Calculated properties

Compound, Space group, System, experiment, Method, Result
Na4Al3Ge3O12I, P-43n, -, volume 16.79 Å³/atom (diffraction), DFT-r2SCAN, V/N 16.8 A^3/atom
beta-boric oxide, -, "temperature: 300, mass of: B, mass: 27.0", -, "Boltzmann equation in r2SCAN, with B's mass set to 27", "off-diagonal share of the phonon thermal conductivity at 300 K from r2SCAN Boltzmann transport with one atomic species assigned a different mass 0.55 %; relative weight of four-phonon processes in the scattering of heat-conducting phonons at 300 K after changing the mass of one atomic species (r2SCAN Boltzmann transport) 1.8 %; phonon MFP at 50% κ_L accumulation at 300 K from the r2SCAN BTE with the atomic mass of one element modified 184.3 nm; BTE-calculated LTC along the a axis at 300 K using r2SCAN with one element assigned a different mass 88.76 W/(m K); b-axis lattice thermal conductivity at 300 K (BTE, r2SCAN) with the atomic mass of one element changed 72.18 W/(m K); phonon thermal conductivity in the c direction at 300 K from the BTE with r2SCAN force constants and one element assigned a different mass 80.33 W/(m K)"
Pt6ZrSc, Fm-3m, -, -, DFT-r2SCAN, formation energy per atom -1.13 eV per atom
CdAg2SiTe4, I-4, -, -, "r2SCAN with the gap of HSE06, with independent particles", 248 nm k value of the film 1.73; n_film(248 nm) 2.55